DFT results

## L12 InMg3
revPBE results
volume: 23.4 Å³ per atom

## sodium chromite (NaCrO2) (No. 12)
MACE-MPA-0+D3(BJ) (machine-learned potential) results
volume: 10.6 Å³ per atom

## Re3VZrHf (No. 186), biaxial ε_∥ = -1.5%, (0001) plane
GGA-PBEsol results
volume: 16.5 Å³ per atom

## Ru4SiPd (No. 187)
GGA-PBEsol results
remark: doubtful: it includes the strain energy of another functional's geometry
formation energy: 0.18 eV per atom

## rock salt magnesium selenide
GGA-PBE results
bulk modulus: 61 GPa
measured: bulk modulus = 62.8 GPa (powder, energy-dispersive X-ray diffraction under pressure)

## MoW2TaN4 (No. 156), +2.4% (0001) biaxial strain, out-of-plane dimension fixed
r²SCAN results
density of states within about 0.2 eV of the Fermi level: 0.708 states/eV per atom

## NiFe2O3 (No. 12)
PBE+U results
lattice constant a: 5.205 Å
lattice constant b: 9.413 Å
lattice constant c: 3.107 Å
β of the conventional cell: 126.4 °

## defect chalcopyrite Al2HgTe4
r²SCAN results
calculated band gap: 1.53 eV